* Pt<sub>2</sub>LaZn in P4/mmm: PBE K<sub>0</sub> 106 GPa
* W2MoSi6 in C2/m, +1% biaxial strain in the (010) plane, other dimensions held: MACE-MPA-0 (machine-learned potential) lowest ω<sub>opt</sub>(Γ) (< 0 if imaginary) 114.5 1/cm
* TiTa<sub>2</sub>Si<sub>6</sub> in C222: PET-OMAD-S (machine-learned potential) E<sub>f</sub> -0.61 eV atom⁻¹
* Mn2ZrTiO6 in R3, +3.6% biaxial strain in the (0001) plane: LDA+U (remark: not the ground state) magnetic moment per atom 1.00 μB/atom
* Rh<sub>2</sub>Sn in Pnma, +1% uniaxial strain along [010]: PBE volume 16.2 Å³/atom [experiment: unstrained Rh2Sn (Pnma): volume 15.94 Å³/atom (diffraction)]
* delta-TiH2 in Fm-3m, -2.25% biaxial strain in the (110) plane, other dimensions held: WC N(E) within ~0.2 eV of E<sub>F</sub> 0.531 states/eV per atom, average v<sub>F</sub> 1.992 10⁵ m/s
* ordered In<sub>0.8</sub>Ga<sub>0.2</sub>P in Imm2, +3% uniaxial strain along [001]: PBE calculated bandgap energy 0.34 eV [experiment: unstrained In0.8Ga0.2P (alloy, F-43m): band gap 1.54 eV (single crystal, 300 K, direct, absorption)]
* Ag2Cu3InSn2 in Pm, -2% biaxial strain in the (100) plane: PET-OMAD-S (machine-learned potential) strain energy per atom 3.703 meV per atom, mean in-plane stress σ<sub>∥</sub> (positive = tensile) -1.660 GPa
* TiSnSi<sub>2</sub>O<sub>8</sub> in P3: r2SCAN electron effective mass m* 2.98 m_e
* Pb3ZrTi2O9 in Pm: PBE+U calculated lowest direct bandgap 2.731 eV
* AlHf<sub>2</sub>VO<sub>8</sub> in I-4, +3.6% biaxial strain in the (001) plane: PBE relative change in the (001) interplanar spacing -2.807 %
* Al2NAs in P3m1, on the lattice of Al2NP: PBE+D3(BJ) mean distance to the closest neighbouring atom 2.119 Å, As-site bond distance averaged over the first neighbor shell 2.357 Å